fcc Ir [Fm-3m] (at 8 GPa) was studied in MEAM (force field), where its average volume per atom equals 14 Å3/atom. Experimentally, Ir (Fm-3m) at ambient pressure has a volume of 14.15 Å³/atom (diffraction).
Zn2SSe [P-4m2] was studied in PBEsol, where its average volume per atom equals 21 Å3/atom.
trigonal GaAl$_{2}$P$_{3}$ [P3m1] was studied in WC, where its average volume per atom equals 21 Å3/atom.
trigonal In$_{5}$BN$_{6}$ [P3m1] was studied in PET-MAD-S 1.6 (machine-learned potential), where its average volume per atom equals 14 Å3/atom.
Within PET-OMat-S (machine-learned potential), tetragonal ordered Ba$_{1.5}$Sr$_{1.5}$SnS [P$\bar{4}$m2] is found to have an average volume per atom of 40 Å3/atom.
omega-Ta was studied in PBEsol, where its average volume per atom equals 18 Å3/atom. In the lab, Ta (P-421m) shows a volume of 18.44 Å³/atom (295 K, diffraction).
Within SevenNet-l3i5 (machine-learned potential), SiGe7 [P-43m] is found to have an average volume per atom of 23 Å3/atom.
Within PBE, rhombohedral Hg$_{2}$BiI [R3m] is found to have an average volume per atom of 43 Å3/atom.
trigonal ordered Mg$_{0.5}$Zn$_{0.5}$Te [P3m1] was studied in LDA, where its average volume per atom equals 30 Å3/atom.
Within AM05, zinc-blende MnN is found to have an average volume per atom of 9 Å3/atom.
Within r²SCAN+rVV10, trigonal ordered MoS$_{0.5}$Se$_{0.5}$Te [P3m1] (-1% biaxial strain in the (0001) plane) is found to have an average volume per atom of 22 Å3/atom.
Within SevenNet-0 (machine-learned potential), orthorhombic GeSc$_{2}$Se$_{2}$Te$_{2}$ [Pmm2] is found to have an average volume per atom of 27 Å3/atom.
monoclinic ordered Sn$_{0.5}$Si$_{1.5}$GeC [Pm] (at 20 GPa) was studied in r2SCAN, where its average volume per atom equals 14 Å3/atom.
Within CHGNet 0.3.0+D3(BJ) (machine-learned potential), rhombohedral Bi$_{2}$Te$_{2}$S [R$\bar{3}$m] (-0.8% biaxial strain in the (0001) plane) is found to have an average volume per atom of 30 Å3/atom. In the lab, unstrained Bi2Te2S (R-3m) shows a volume of 32.29 Å³/atom (diffraction).
Within LDA, LiCa2LuTi4O12 [I4/mmm] (at 4 GPa) is found to have an average volume per atom of 11 Å3/atom.
rock-salt NaH was studied in PET-OMat-S (machine-learned potential), where its average volume per atom equals 14 Å3/atom. Experiment gives it a volume of 14.53 Å³/atom (diffraction).
Within PBE+U, orthorhombic perovskite GdGaO$_{3}$ is found to have an average volume per atom of 12 Å3/atom.
Within CHGNet 0.3.0 (machine-learned potential), L10 FePd [P4/mmm] (remark: doubtful: it relaxed to a cell whose proportions differ from the given one's by over 8%) is found to have an average volume per atom of 14 Å3/atom.
rhombohedral Ru$_{2}$Co$_{2}$NiSi$_{10}$ [R3m] was studied in CHGNet 0.3.0 (machine-learned potential), where its average volume per atom equals 14 Å3/atom.
Within PBE, tetragonal Li$_{2}$BiSbO$_{6}$ [P4/m] is found to have an average volume per atom of 12 Å3/atom.
Within PBE+D3(BJ), trigonal ordered In$_{0.75}$Ga$_{0.25}$Te$_{0.5}$Se$_{0.5}$ [P3m1] (+3% biaxial strain in the (0001) plane) is found to have an average volume per atom of 32 Å3/atom.
trigonal Si$_{3}$Ge$_{2}$Sn [P3m1] was studied in SevenNet-0 (machine-learned potential), where its average volume per atom equals 23 Å3/atom.
chalcopyrite AgGaS2 [I-42d] was studied in PET-OMAD-S (machine-learned potential), where its average volume per atom equals 21 Å3/atom. When it is measured, the volume is 21.30 Å³/atom (diffraction).
Within r2SCAN, HfZrO4 [C2/m] is found to have an average volume per atom of 14 Å3/atom.
Within PBEsol, Ga3Al3NAs5 [Pm] (-1.2% uniaxial strain along [001]) is found to have an average volume per atom of 20 Å3/atom.
Within PBEsol, Nb2C [P-3m1] is found to have an average volume per atom of 14 Å3/atom.
orthorhombic Ag$_{5}$CdSn$_{2}$ [Pmm2] (+1% uniaxial strain along [100]) was studied in vdW-DF-cx, where its average volume per atom equals 19 Å3/atom.
Within PBEsol, MgAl3B8 [C2/m] is found to have an average volume per atom of 9 Å3/atom.
Within PBE, tetragonal RhAuPb$_{4}$ [I422] (+2% biaxial strain in the (001) plane) is found to have an average volume per atom of 25 Å3/atom.
rock-salt HfN [Fm-3m] was studied in PBE, where its average volume per atom equals 12 Å3/atom. Experiment gives it a volume of 11.53 Å³/atom (diffraction).
Within PBE, hexagonal MgS [P6$_{3}$mc] is found to have an average volume per atom of 23 Å3/atom. As measured, MgS (Fm-3m) has a volume of 17.61 Å³/atom (diffraction).
Within PBE+D3(BJ), hexagonal WPBr [P$\bar{6}$m2] is found to have an average volume per atom of 18 Å3/atom.